DFT results

When monoclinic Na2ZnGe2S6 (space group Cc) is calculated with r2SCAN0, the lattice constant a is 7.304 Å, the lattice constant b is 12.351 Å, the lattice constant c is 11.506 Å and the cell angle β is 100.69 degrees.

When orthorhombic Ba4Ru3O10 (space group Cmce) is calculated with revPBE, the isotropic shear modulus is 35.7 GPa, the isotropic Young's modulus is 94.5 GPa, the isotropic Poisson's ratio is 0.321, the elastic constant C11 is 149 GPa, the elastic constant C12 is 67.7 GPa and the elastic constant C13 is 54.1 GPa.

We ran optB86b-vdW on BaMn2Sb2 (space group I4/mmm) and found that its spin moment of Mn is 3.63 μB. When it is measured, the ordered moment is 3.83 μB (tetragonal ThCr2Si2-type, single crystal, for Mn, 6 K, single-crystal neutron diffraction).

We ran revPBE on CdMoTeO6 (space group P-421m) (remark: it relaxed far from the starting structure) and found that its lattice constant a is 5.384 Å and its lattice constant c is 10.956 Å. Experimentally, CdMoTeO6 (P-421m) has a = 5.286 Å (tetragonal).

We ran LDA on ZrW2O8 (space group P213) and found that its volume is 17.2 Å³/atom. Experiment gives it a volume of 17.44 Å³/atom (diffraction).

When ZnTe is calculated with optB86b-vdW, the volume is 28.8 Å³/atom. Experimentally, it has a volume of 28.08 Å³/atom (diffraction).

When 211 MAX phase Cr2AlC is calculated with HSE06, the spin moment of Cr is 2.20 μB and the spin moment of C is 0.20 μB.

We ran BEEF-vdW, with its ensemble's spread on α-CaB4O7 and found that its formation energy is -2.60 eV/atom. As measured, it has a formation enthalpy of -798.8 kcal/mol (single crystal, 298 K).

We ran QSGW on monoclinic GeP (based on the r²SCAN-rVV10 crystal structure) and found that its calculated band gap is 1.38 eV. When it is measured, the band gap is 0.9 eV.

When monoclinic RbPb2Cl5 (space group P21/c) (based on the r²SCAN-rVV10 crystal structure) is calculated with r2SCAN0, the calculated band gap is 5.58 eV. When it is measured, the band gap is 4.83 eV (monoclinic).

When rhombohedral TiF3 is calculated with optB86b-vdW, the formation energy is -3.44 eV/atom. When it is measured, the formation enthalpy is -1435 kJ/mol, or -3.718 eV/atom (298 K).

When hardystonite (Ca2ZnSi2O7) is calculated with B3LYP, the calculated least direct gap is 6.55 eV.

We ran r²SCAN on cubic RbBH4 (space group F-43m) and found that its formation energy is -0.45 eV/atom. In experiments on RbBH4 (face-centred cubic, Fm-3m), the formation enthalpy is -59 kcal/mol, or -0.426 eV/atom (298 K).

When beta-Ga2O3 (space group C2/m) is calculated with revPBE (remark: of the electrons alone, at long wavelengths), the refractive index is 2.06 and the birefringence is 0.0333. In experiments on it, the refractive index is 1.93.

We ran rVV10 on half-Heusler GdPdBi and found that its formation energy is -0.89 eV/atom.

We ran rev-vdW-DF2 on CsCl-type ZrCo and found that its volume is 15.8 Å³/atom. Measurements on it find a volume of 16.09 Å³/atom (diffraction).

When rhombohedral SnP2S6 (space group R3) is calculated with PBE+D3, the formation energy is -0.31 eV/atom.

When rhombohedral LaAlO3 (space group R-3c) is calculated with r²SCAN, the volume is 10.9 Å³/atom. Experiment gives it a volume of 10.85 Å³/atom (diffraction).

When A15 V3Ge is calculated with PET-OMATPES (a learned potential that was trained on r2SCAN), at its own relaxed structure and not DFT's, the volume is 13.3 Å³/atom. In experiments on it, the volume is 13.55 Å³/atom (diffraction).

We ran HSE06 on cubic K2S (space group Fm-3m) and found that its calculated least direct gap is 3.47 eV.

We ran rVV10 on RhSn2 (space group I4/mcm) and found that its volume is 20.9 Å³/atom. Experiment gives RhSn2 (I4/mcm) a volume of 19.37 Å³/atom (diffraction).

When CsCl-type RuGa is calculated with LAK, the lattice constant a is 3.039 Å. In the lab, RuGa (Pm-3m) shows a = 3.01 Å (diffraction).

We ran rVV10 on orthorhombic PbVO2(SeO3)F (space group Pbca) and found that its lattice constant a is 8.206 Å, its lattice constant b is 13.051 Å and its lattice constant c is 9.902 Å. Experiment gives it a = 8.147, b = 13.026, c = 9.812 Å (293 K, diffraction, on the paper's own axes).

We ran B3LYP on c-BP and found that its lattice constant a is 4.562 Å. Experimentally, it has a = 4.537 Å (zinc blende).